Within rVV10, C18H10Cl2N2 in P21/c is found to have a calculated bandgap of 2.02 eV. SiSn in P63mc was studied in GLLB-SC, where its calculated bandgap equals 0.82 eV. Within HSE06 hybrid DFT, V2MoSe2Te4 in P3m1 (on the lattice of Nb2MoSe2Te4) is found to have a calculated bandgap of 0.36 eV. H1 I2 Sc1 in #160 (+3% shear strain between [1-100] and [0001]) was studied in DFT-LDA, where its calculated bandgap equals 1.81 eV. Within DD-PBE0, Ag1 Al2 Au1 O4 in #5 is found to have a calculated bandgap of 3.66 eV. Within HSE06 hybrid DFT, Al1 Ga1 N2 in #164 is found to have a calculated bandgap of 3.14 eV. Within LC-ωPBE, La2TaNbO8 in C2 is found to have a calculated bandgap of 10.86 eV. palmierite-type barium orthovanadate (-1% biaxial strain in the (0001) plane) was studied in evGW@r²SCAN, where its calculated bandgap equals 7.22 eV. As measured, unstrained Ba3V2O8 (R-3m) has a band gap of 3.8 eV (powder, diffuse reflectance). Within r2SCAN meta-GGA, Fe2 Pt5 Zn1 in #139 (no spin) is found to have a calculated bandgap of 0.00 eV. Within HSE06 hybrid DFT, CdMgZn3O5 in P1 (+2.4% uniaxial strain along [010], other dimensions held) is found to have a calculated bandgap of 2.38 eV. Within HSE12s, Pt2 S6 V1 in #164 (at 4 GPa) is found to have a calculated bandgap of 0.00 eV. Co5 O8 in #216 was studied in optB88-vdW, where its calculated bandgap equals 0.00 eV. P4 Sb1 Y5 in #166 (-4.5% biaxial strain in the (10-10) plane) was studied in HSE06 hybrid DFT, where its calculated bandgap equals 0.00 eV. Ca6Sc2O in Fm-3m was studied in r²SCAN+D3(BJ)-ATM, where its calculated bandgap equals 0.00 eV. Within DFT-LDA, Mg1 O3 Zn2 in #119 (+2% biaxial strain in the (110) plane, other dimensions held) is found to have a calculated bandgap of 1.29 eV. Experimentally, Mg1 O3 Zn2 (alloy, P63mc) has a band gap of 3.99 eV (film, optical transmission). Within M06-HF, orthorhombic bismuth(III) selenide in #62 is found to have a calculated bandgap of 5.97 eV. As measured, Bi2Se3 (tetradymite, R-3m) has a band gap of 0.27 eV (298 K). Ga1 In2 N3 in #115 was studied in r²SCAN0, where its calculated bandgap equals 1.99 eV. Be1 Cd3 Se1 Te3 in #38 (on the lattice of BeZn3SeTe3) was studied in HSE06 hybrid DFT, where its calculated bandgap equals 2.26 eV. C3 Lu1 N6 Sc1 in #146 was studied in WC, where its calculated bandgap equals 3.16 eV. Within HSE06 hybrid DFT, Ge3 Nb1 O8 in #65 is found to have a calculated bandgap of 0.00 eV. Within N12, O6 Ru2 Sr1 in #162 (-0.75% biaxial strain in the (11-20) plane) is found to have a calculated bandgap of 0.00 eV. As measured, unstrained O6 Ru2 Sr1 (P-31m) has a band gap of 0.4 eV (single crystal, 10 K, Ru L3 RIXS). Within r2SCAN meta-GGA, Cu6 In1 Pt1 in #187 (at 2.5 GPa) is found to have a calculated bandgap of 0.00 eV. Within HSE06 hybrid DFT, Cu1 Ni1 O2 in #47 is found to have a calculated bandgap of 0.00 eV. In the lab, Cu1 Ni1 O2 (phase not stated) shows a band gap of 2.4 eV (sol-gel film, grain size 115 nm). Se3 Zn4 in #166 was studied in rev-vdW-DF2, where its calculated bandgap equals 0.00 eV.